formula; space group; case; method; remark; result; measured
CuZnAl4; I422; -; PET-MAD-S 1.6 (machine-learned potential); -; elastic stiffness coefficient c44 32.75 GPa; -
sodium yttrium chloride; R-3, No. 148; (11-20)-oriented surface, 3.5 Å film; DFT (PBEsol); -; ionisation energy 6.70 eV; -
molybdenum mononitride; P6_3/mmc, No. 194; (10-10)-oriented surface, 7.4 Å film; DFT (PBE); -; E_surf 2.01 J/m²; -
In2Cu3ScO6; C2/m, No. 12; (0 1 0)-oriented surface, 4.9 Å film; DFT (PBEsol); -; "mean nearest-neighbour (NN) spacing 1.873 Å; slab thickness between the outermost nuclei 3.117 Å; closest atom–atom distance 1.783 Å"; -
ferroelectric orthorhombic zirconium(IV) oxide; -; (0 1 0)-oriented surface, 10.1 Å film; r2SCAN meta-GGA; -; electron affinity 3.50 eV; ZrO2 (phase not stated): electron affinity = 2.4 eV
Pb3Y; Pm-3m, No. 221; -; r2SCAN meta-GGA; -; mean Fermi velocity ⟨vF⟩ 6.386 10⁵ m/s; -
Al4PAs2Sb; Pmm2, No. 25; -; HSE06@PBE; -; "computed largest gap near EF 1.275 eV; computed energy gap between occupied and unoccupied states 1.275 eV"; -
hexagonal diamond elemental silicon; -; (0001)-oriented surface, 19.1 Å film, hydrogen-capped; HSE06 hybrid DFT; -; electron affinity 3.65 eV; -
β-trisilicon tetranitride; -; gallium dopant on a silicon site (Ga_Si), 1 in 12; PBE+D3; doubtful: the moment doesn't fit the electron count, so bands are partly filled on this k-mesh; "cell spin magnetic moment 0.726 μB; maximum spin magnetic moment on a single atom 0.183 μB"; -
TiSSe; R3m, No. 160; isolated sheet, 3 layers; DFT-LDA; doubtful; ionisation energy 6.21 eV; -
Sc3Y2N5; Immm, No. 71; (0 1 0)-oriented surface, 7.0 Å film; DFT (PBE); -; "mean nearest-neighbour (NN) spacing 2.271 Å; slab thickness between the outermost nuclei 4.642 Å; closest atom–atom distance 2.228 Å"; -
caesium iodide; -; (110) surface slab, about 11 Å thick, with Rb for the outermost Cs; DFT (PBE); -; ionisation energy 5.29 eV; -
Ti2MoCN2; P-6m2; S substituting for N, 1 in 8; TPSS; -; density of states N(E) averaged over approximately EF ± 0.4 eV 0.550 states/eV per atom; -
ordered Zr0.5Ti0.5N; C2/m, No. 12; (0 1 0)-oriented surface, 9.3 Å film; SevenNet-l3i5 (machine-learned potential); -; E_surf 2.14 J/m²; -
AlNbO4; Pbcn; Sn substituting for Al, 1 in 8; DFT (PBEsol); doubtful: the moment doesn't fit the electron count, so bands are partly filled on this k-mesh; "cell spin magnetic moment 0.673 μB; maximum spin magnetic moment on a single atom 0.108 μB"; -
NbTi2N3; Pmmm, No. 47; carbon dopant on a nitrogen site (C_N) (site 3 of 4), 16.7% C; rSCAN; -; density of states N(E) averaged over approximately EF ± 0.4 eV 0.402 states/eV per atom; -
SnSeS; Imma, No. 74; (1 1 0)-oriented surface, 13.5 Å film; PBE+D3(BJ); -; computed band gap 0.48 eV; SnSeS (alloy, P-3m1): band gap = 1.59 eV (nanostructure, diffuse reflectance)
SnMgSSe; R3m, No. 160; aluminum dopant on a magnesium site (Al_Mg), 1 in 7; DFT (PBE); -; computed energy gap between occupied and unoccupied states 0.000 eV; -
α-argentic fluoride; -; isolated sheet, 2 layers; DFT-LDA; -; computed band gap 0.00 eV; bulk AgF2 (alpha-AgF2, Pbca): band gap = 2.2 eV (ceramic, spectroscopic ellipsometry)
Al4SeS3; P3m1; neutral S vacancy (site 1 of 3), 32-atom cell; PBE+D3(BJ); -; "average outward breathing displacement of the defect's nearest neighbours -0.203 Å; largest displacement of a host atom 0.206 Å"; -
Al2CS; R3m, No. 160; -; DFT (PBE); -; average volume per atom 15.7 Å3/atom; -
quartz (silicon(IV) oxide); P3_221, No. 154; (0001)-oriented surface, 9.1 Å film; PW91; -; ionisation energy 8.42 eV; SiO2 (amorphous): ionisation energy = 9.4 eV
SnMg4SiO8; F-43m, No. 216; phosphorus dopant on an oxygen site (P_O) (next to 1 Si), 6.25% P; r2SCAN meta-GGA; -; "unit-cell parameter a 8.504 Å; mean distance between the dopant and the closest atom 2.110 Å; volumetric strain based on volume per atom 5.975 %"; -
ZnCd2MgS4; P3m1, No. 156; copper dopant on a zinc site (Cu_Zn), 1 in 4; DFT (PBEsol); -; "unit-cell parameter a 3.986 Å; unit-cell edge length c 13.16 Å; average distance from the dopant site to its 4 nearest neighbors 2.332 Å; volumetric strain based on volume per atom -0.867 %"; -
W2Nb2S5Se3; P3m1, No. 156; -; PBE+D3(BJ); -; "unit-cell parameter a 3.270 Å; unit-cell edge length c 24.55 Å"; -
MoW2Nb2S10; Cm, No. 8; isolated sheet, 1 layer; r2SCAN+D3(BJ); -; density of states N(E) averaged over approximately EF ± 0.2 eV 0.331 states/eV per atom; -
ReMoS4; Cm, No. 8; -; PBE+D3(BJ); -; density of states N(E) averaged over approximately EF ± 0.2 eV 0.440 states/eV per atom; -
Cu2Co3; Immm, No. 71; (0 0 1)-oriented surface, 12.6 Å film; r2SCAN meta-GGA; doubtful: it includes the strain energy of another functional's geometry; E_surf 1.94 J/m²; -
ordered In0.2Ga0.8N; I-4, No. 82; selenium dopant on a nitrogen site (Se_N) (next to 4 Ga), 1 in 15; DFT (PBEsol); -; energy of substitution 2.21 eV; -
TiZrN; Cmmm, No. 65; neutral nitrogen monovacancy (V_N) (next to 4 Ti and 2 Zr), 24-atom cell; DFT (PBEsol); -; "average outward breathing displacement of the defect's nearest neighbours 0.057 Å; largest displacement of a host atom 0.115 Å"; -
ordered AlP0.5Sb0.5; R3m, No. 160; neutral aluminum monovacancy (V_Al) (next to 3 P and 1 Sb), 28-atom cell, from the pure elements; RPBE; doubtful: it includes the strain energy of another functional's geometry; defect formation enthalpy ΔHf 2.78 eV; -
Sc3Cu2AuSi3; Amm2; -; DFT (PBEsol); -; average distance from Au to its 12 nearest neighbors 2.828 Å; -